Computed values

LDA predicts that Sc$_2$In$_2$Al$_3$N$_7$ (#160) has a calculated band gap of 0.80 eV.

PBEsol gives PtAuZn (#107) a calculated band gap of 0.00 eV.

HSEsol predicts that Al$_2$HfN$_2$ (#12) has a calculated band gap of 0.00 eV.

HISS gives CaMgPd$_2$Ga$_2$ (#164) a calculated band gap of 0.00 eV.

HSE06 predicts that CaIr$_2$SiP (#107) (lattice parameters set to CaCo$_2$SiP values) has a calculated band gap of 0.00 eV.

r²SCAN+SOC gives CaMn2As2 (P-3m1) (+3% biaxial strain in the (0001) plane, other dimensions held) (remark: not the ground state) a calculated band gap of 0.00 eV.

HSE06 gives Zr$_3$S$_2$Se$_2$Te$_2$ (#156) a calculated band gap of 0.00 eV.

WC gives CsLiZnSe$_2$ (#119) a calculated band gap of 1.91 eV.

HSE06 gives tetragonal zircon BiVO4 (I41/amd) a calculated band gap of 3.74 eV.

HSE06@PBE predicts that LiBeP (#129) (uniaxial ε_[001] = +1.5%, ε$_⊥$ = 0) has a calculated band gap of 1.86 eV.

PBEsol predicts that KGdTe$_2$ (#166) (-0.8% uniaxial deformation along [0001]) has a calculated band gap of 0.73 eV.

HISS+SOC predicts that MoCu$_4$Al (#65) has a calculated band gap of 0.00 eV.

In experiments on unstrained CuNbO3 (C2/m), the band gap is 2.0 eV (approximate value). r²SCANh gives CuNbO$_3$ (#12) (+1% (001) biaxial strain) a calculated band gap of 1.95 eV.

HSE06 gives BeCdZn$_2$Se$_4$ (#160) a calculated band gap of 2.11 eV.

HSE06 gives Ba2YAsO6 (Fm-3m) a calculated band gap of 5.35 eV.

HSE06 gives AgCuIn$_2$S$_4$ (#82) (under an applied pressure of 4 GPa) a calculated band gap of 1.43 eV.

PBEsol predicts that HfZr$_2$C$_3$ (#156) (-0.8% (0001) biaxial strain) has a calculated band gap of 0.35 eV.

Experimentally, unstrained BaSi2 (Pnma) has a band gap of 1.24 eV (diffuse reflectance). PBEsol+SOC predicts that trigonal barium silicide (#164) (-0.75% (11$\bar{2}$0) biaxial strain) has a calculated band gap of 0.00 eV.

r²SCAN+D3(BJ) gives Zn$_2$SnSiP$_4$ (#82) a calculated band gap of 1.45 eV.

HSE06 predicts that Ti$_3$Mo$_3$Ge$_2$Si (#189) (uniaxial ε_[0001] = +2%, ε$_⊥$ = 0) has a calculated band gap of 0.00 eV.

HSEsol predicts that NaAuS$_3$ (#15) has a calculated band gap of 2.29 eV.

HSE06 gives Pb2CdSnSe4 (R3m) (+1.6% uniaxial strain along [0001]) a calculated band gap of 0.71 eV.

HSE06 gives Al$_2$WO$_6$ (#162) a calculated band gap of 3.89 eV.

PBE0-1/3 predicts that AlBP2 (P3m1) (+0.5% uniaxial strain along [1-100]) has a calculated band gap of 2.34 eV.